Calculations on Ti2MoCo (P4/mmm) with MACE-MPA-0 (machine-learned potential) yield a Hill shear modulus of 40.83 GPa, an aggregate Young's modulus Y (VRH) of 112.9 GPa, an elastic constant C11 of 237.7 GPa, an elastic constant C12 of 124.5 GPa, an elastic constant C13 of 119.4 GPa and an elastic constant C33 of 241.0 GPa.

With HSE06, we obtain for CaLaGa4 (F-43m) a ΔEf of -0.53 eV/atom.

Measurements on Al2Cu (I4/mcm) find a volume of 14.96 Å³/atom (diffraction). With LDA, we obtain for fluorite-type Al2Cu a volume per atom of 15.2 A^3/atom.

In experiments on Nb3Si (Pm-3m), the volume is 18.79 Å³/atom (diffraction). Calculations on orthorhombic Nb3Si (Pmmn) with AM05 yield a volume per atom of 16.5 A^3/atom.

With PBEsol, we obtain for monoclinic As5P5Sb2 (Pm) (1 + 1 superlattice) a ΔEf of 0.06 eV/atom.

Calculations on tetragonal Ge2O8TiZr (I-4m2) (1 + 1 superlattice) with MS2 yield an electron effective mass m* of 3.70 m_e.

Calculations on a 2D sheet of CaClSTl (two layers, turned 180°, Tl over S) with HSE06 (remark: doubtful) yield an electron affinity χ of 6.09 eV.

Calculations on Nb2Co (I4/mcm) with PBEsol yield a near-Fermi-level density of states (DOS, window half-width ≈ 0.4 eV) of 1.001 states/eV per atom.

With WC, we obtain for A15 Mo3Pt a near-Fermi-level density of states (DOS, window half-width ≈ 0.4 eV) of 0.982 states/eV per atom.

Experiment gives InCl (P213) a formation enthalpy of -186.3 kJ/mol, or -0.9654 eV/atom (298 K). With RPA@r²SCAN, we obtain for InCl (Fm-3m) (remark: doubtful: it includes the strain energy of another functional's geometry) a ΔEf of -0.91 eV/atom.

With PET-OMat-S (machine-learned potential), we obtain for tetragonal Si2U (I4_1/amd) a Hill shear modulus of 52.68 GPa, an aggregate Young's modulus Y (VRH) of 138.3 GPa, an elastic constant C11 of 170.9 GPa, an elastic constant C12 of 125.3 GPa, an elastic constant C13 of 94.52 GPa and an elastic constant C33 of 150.3 GPa.

Calculations on tetragonal CuNiO2 (P-4m2) (2 + 2 superlattice) with r²SCAN+rVV10 yield a near-Fermi-level density of states (DOS, window half-width ≈ 0.4 eV) of 0.541 states/eV per atom.

With PBEsol, we obtain for rhombohedral BiInSeTe (R3m) (1 + 1 superlattice) a volume per atom of 29.6 A^3/atom.

Calculations on monoclinic NbSSe (C2/m) with r²SCAN+D3(BJ) yield a volume per atom of 20.6 A^3/atom.

With PBEsol, we obtain for tetragonal CdLaSi (I4_1md) a volume per atom of 24.3 A^3/atom.

Calculations on tetragonal Cd6LaY (P4/nmm) (2 + 2 superlattice) with PBEsol yield a compression modulus of 65 GPa.